Formula & Symmetry & Case & experiment & Functional & Remark & Result \\
\hline
Ti3VCr2N2 & P-3m1, no. 164 & - & - & MVS & doubtful & DOS within ~0.4 eV of E_F 0.663 states/eV per atom; spin polarization near E_F 19.30 %; maximum local spin moment 3.295 Bohr magnetons \\
SnBi2HfO6 & R3, no. 146 & - & - & r2SCAN & - & volume 15.0 Å³/atom \\
SnF4 & C2/c, no. 15 & at 2 GPa & SnF4 (I4/mmm) at ambient pressure: volume 13.01 Å³/atom (diffraction) & r2SCAN+D3(BJ) & - & volume 11.0 Å³/atom \\
MnFe3Co2 & Pm, no. 6 & - & - & r2SCAN & - & volume 11.8 Å³/atom \\
Au8InSn2 & C2/m, no. 12 & -2.25% biaxial strain in the (001) plane & - & HISS & - & calculated band-gap energy 0.00 eV \\
EuIr2Sb2 & I4/mmm, no. 139 & on the lattice of EuNi2Sb2 & - & PBEsol+SOC & - & magnetic moment per atom 1.39 μ_B/atom \\
TaCo2Al & Fm-3m & -1% biaxial strain in the (110) plane & - & EAM (force field) & - & volume 13.6 Å³/atom \\
C2H4P4 & Cc, no. 9 & - & - & LDA & doubtful & electron band mass 1.62 m₀ \\
C26H16O2 & P21/c, no. 14 & at 1.5 GPa & - & SCAN0 & - & calculated band-gap energy 3.21 eV \\
CO2 phase III & - & - & - & r2SCAN+D3(BJ) & - & directionally averaged hole effective mass (harmonic mean) 2.820 m₀ \\
As2S2Se & R3m, no. 160 & on the lattice of Sb2S2Se & - & B1WC & - & calculated minimum direct energy gap 1.214 eV \\
In5C3N & P63mc, no. 186 & - & - & r2SCAN & - & power reflection coefficient at 589 nm 34.50 %; n(589 nm) 3.716; k (589 nm) 0.675; n(193 nm) 1.911; k (193 nm) 1.887 \\
NbCo2Pt & Fm-3m, no. 225 & - & - & HSE06 & - & DOS within ~0.2 eV of E_F 0.368 states/eV per atom; spin polarization near E_F 25.16 %; maximum local spin moment 2.002 Bohr magnetons \\
CuAl3P2Se2 & P-4m2, no. 115 & - & - & vdW-DF-cx & - & lowest zone-centre optic mode frequency (negative when imaginary) 54.53 cm⁻¹ \\
NaMgAsI6 & P312, no. 149 & - & - & SevenNet-l3i5+D3(BJ) (machine-learned potential) & - & formation enthalpy -0.98 eV per atom \\
Cs2Sr2AsSb & P4mm, no. 99 & - & - & HSE06 & doubtful: it includes the strain energy of another functional's geometry & formation enthalpy -0.90 eV per atom \\
L12 FePd3 & - & no spin & - & PBEsol & - & volume 13.5 Å³/atom \\
BaYLiS3 & P21/m, no. 11 & - & - & HSE06 & - & theoretical density 3.703 g/cm3; mean nearest-neighbor separation 2.636 Å; lattice constant a 8.525 Å; cell length b 4.061 Å; c-axis length 8.833 Å; angle between the a and c axes of the conventional cell 105.0 degrees \\
Ga4Al4Te3SeS4 & P3m1, no. 156 & -1.5% uniaxial strain along [11-20] & - & HSE06+D3 & - & calculated band-gap energy 1.58 eV \\
La2Ni2Au & Cmmm, no. 65 & -0.8% biaxial strain in the (001) plane & - & r2SCAN & - & DOS within ~0.2 eV of E_F 0.763 states/eV per atom; strain-induced change in total energy 0.943 meV per atom; average in-plane stress (tensile positive) -0.919 GPa \\
D019 Ni3In & - & -2.4% uniaxial strain along [0001], other dimensions held & - & HSE06 & doubtful: the cell isn't fully relaxed & magnetic moment per atom 0.40 μ_B/atom \\
LiCoC4O4 & P-43m & at 6 GPa & - & DD-RSH-CAM & - & calculated band-gap energy 7.48 eV \\
PbHg4S5 & I4/mmm, no. 139 & at 1 GPa & - & GAM & - & DOS within ~0.2 eV of E_F 0.262 states/eV per atom \\
Sc2NbB6 & P6/mmm & - & - & PET-OMAD-S (machine-learned potential) & - & lowest zone-centre optic mode frequency (negative when imaginary) 260.6 cm⁻¹ \\